First-principles data

* magnesium manganese selenide MgMn4Se5 (Cmcm, no. 63): r²SCAN+rVV10 volume 20 Å³ per atom
* EuRh2 (Fd-3m): r2SCAN volume 18 Å³ per atom [lab value: volume = 17.73 Å³/atom (diffraction)]